First-principles data

We ran LDA on ordered In₀.₇₅Ga₀.₂₅Sb₀.₂₅P₀.₇₅ (R3m, no. 160) and found that its volume per atom is 25.4 A^3/atom.

We ran PBEsol on ordered LiTa₀.₅Nb₀.₅O₃ (R3̄, no. 148) (at 12 GPa) and found that its effective mass of electrons is 0.63 m0.

We ran PBEsol on tetragonal lead titanate (P4mm, no. 99) (-1.6% uniaxial strain along [110]) and found that its hole effective mass m_h* harmonically averaged over directions is 0.477 m0, its total energy per atom referenced to zero strain is 1.081 meV per atom and its uniaxial tensile stress (negative in compression) is -2.013 GPa.

We ran r2SCAN on a free-standing 2D crystal of BiGe₂SbS₅ (on the lattice of InGe2SbS5) and found that its mean NN distance is 2.685 Å, its thickness excluding van der Waals radii is 12.97 Å and its average nearest-neighbor distance at the 6-coordinate Bi site is 2.831 Å.

When Cd₄Hg₂SeS₅ (P3m1, no. 156) (+3% biaxial strain in the (11-20) plane) is calculated with PBEsol, the lattice constant a is 4.225 Å, the c-axis length is 20.98 Å, the density ρ is 5.755 g/cc, the mean NN distance is 2.562 Å, the d_min(Hg–first shell) is 2.569 Å and the longest center-to-vertex distance in the Hg coordination polyhedron is 2.579 Å.

When Ba2ZrTiO6 (P4mm) is calculated with B3LYP, the theoretical minimum direct band gap is 4.365 eV.

We ran RPBE on InAlN2 (P3m1) (remark: doubtful) and found that its relative permittivity ε_r (electronic contribution, averaged over directions) is 7.052 and its direction-averaged n(0) is 2.656.

We ran r2SCAN on Cd2V2O7 (C2/m) (-2.4% biaxial strain in the (001) plane) and found that its volume per atom is 13.9 A^3/atom. Measurements on unstrained Cd2V2O7 (P-1) find a volume of 12.79 Å³/atom (296 K, diffraction).